crystal; space group; system; observed; functional; remark; result
Ti4NbCo5; P4/mmm; -; -; PBEsol+DMFT; -; "largest screened d-shell local moment in the paramagnetic phase 0.633 μB; maximum short-time (τ = 0) d-shell moment 1.764 μB; quasiparticle mass enhancement 1.774"
Pb3SSe2; P-3m1; -; -; DFT-HSE06; doubtful; electron effective mass 0.15 m₀
platinum digermanide; Fm-3m; -; -; WC; without LO-TO splitting; highest optical phonon frequency at Γ 170 cm^-1
LuSr2PO6; Fm-3m; -; -; DFT-PBEsol; -; "polycrystalline shear modulus in the Voigt-Reuss-Hill approximation 102.5 GPa; Hill Young's modulus E_H 258.0 GPa; Voigt-Reuss-Hill Poisson ratio ν_VRH 0.258; longitudinal acoustic velocity (polycrystalline average) 6.792 km s⁻¹; aggregate shear-wave velocity V_S 3.880 km s⁻¹"
AgSbO2; C2/c; on the lattice of NaSbO2; -; DD-r2SCANH; -; calculated E_gap 2.51 eV
NaRb3I8; Cm; -; -; DFT-PBEsol; doubtful; electron effective mass 0.39 m₀
Zn2Pb3SeSTe3; Cm; -; -; DFT-r2SCAN; -; bulk elastic modulus 24 GPa
InNi3Ag2; R-3m; -; -; DFT-PBEsol; -; volume per atom 14.3 Å3/atom
CuGdO2; P63/mmc; at 4.5 GPa; -; DFT-HSE06; -; calculated E_gap 3.82 eV
NaRbS; P4/nmm; +1% uniaxial strain along [001]; unstrained NaRbS (P4/nmm): volume = 27.78 Å³/atom (diffraction); PBEsol+D3(BJ); -; volume per atom 25.6 Å3/atom
Pt2Zr2S2Te5Se; Cm; -; -; DFT (LDA); doubtful: it includes the strain energy of another functional's geometry; excess enthalpy over a mechanical mixture of Pm ZrPtSSe3 and Pm ZrPtSTe3 13.98 meV per atom
HgPb2S2Se; P-3m1; -; -; LDA (VWN); -; calculated E_g^dir 0.582 eV
MoRhAl; I4mm; -; -; DFT (LDA); -; volume per atom 13.8 Å3/atom
magnesium oxide; -; +2% uniaxial strain along [001]; unstrained MgO (Fm-3m): band gap = 7.7 eV (approximate); DFT-HSE06; -; calculated E_g^dir 6.426 eV
ω-Nb; P6/mmm; -1.5% uniaxial strain along [1-100]; -; WC; -; "DOS within ~0.2 eV of E_F 0.934 states/eV per atom; mean Fermi velocity ⟨v_F⟩ 4.448 10⁵ m/s; E_strain 2.136 meV per atom; applied uniaxial stress (σ > 0 for tension) -2.567 GPa"
RhCoLa2Si6; Amm2; -; -; MACE-MPA-0 (machine-learned potential); -; volume per atom 17.6 Å3/atom
AlHfC2; P4/mmm; -; -; MS0; -; volume per atom 11.3 Å3/atom
Sr2SeTe; R3m; -; -; DD-PBE0; -; calculated E_gap 4.04 eV
Cu2ScLaO4; P-3m1; -; -; DFT-r2SCAN; -; electron effective mass 1.04 m₀
SrBaSb2O4Cl2; Amm2; -; -; optB86b-vdW; -; volume per atom 19.7 Å3/atom
CuAg2SbS4; I-42m; -; -; DFT (LDA); -; volume per atom 21.1 Å3/atom
Co4MoTi5; P4/mmm; +1.5% biaxial strain in the (110) plane, other dimensions held; -; EAM (force field); -; "E_strain 6.224 meV per atom; mean in-plane stress (negative in compression) 4.335 GPa"
Al5Sb3As2; Cm; -; -; optB86b-vdW; doubtful: it includes the strain energy of another functional's geometry; formation energy -0.27 eV per atom
AlSiO3; P-31m; -; -; DFT-r2SCAN; -; "crystallographic density D_x 3.032 g/cm3; mean nearest-neighbor separation 1.787 Å; cell parameter a 4.601 Å; unit cell dimension c 6.158 Å; Al–neighbour distance averaged over the 3 closest atoms 1.839 Å"
Ag2B; P63/mmc; -; -; DFT-PBEsol; -; formation energy 0.70 eV per atom
niobium monoxide; Pm-3m; +1% uniaxial strain along [111]; unstrained NbO (Pm-3m): band gap = 0 eV (a metal, no gap); WC; -; calculated E_gap 0.00 eV
Pd3ZrSc2; P4/mmm; -; -; DFT-r2SCAN; -; volume per atom 18.0 Å3/atom
InAu2; Fd-3m; -; -; optB88-vdW; -; volume per atom 21.3 Å3/atom
TiZr3N2; Amm2; -; -; TM; -; volume per atom 15.1 Å3/atom
GaInB2N4; I-42m; at 4.5 GPa; -; DFT-HSE06; -; calculated E_g^dir 3.399 eV
ScTaO4; C2/m; -; -; BEEF-vdW; -; electron effective mass 0.98 m₀
NiCo2Zr2; Immm; -; -; PET-OMat-S (machine-learned potential); -; formation energy -0.34 eV per atom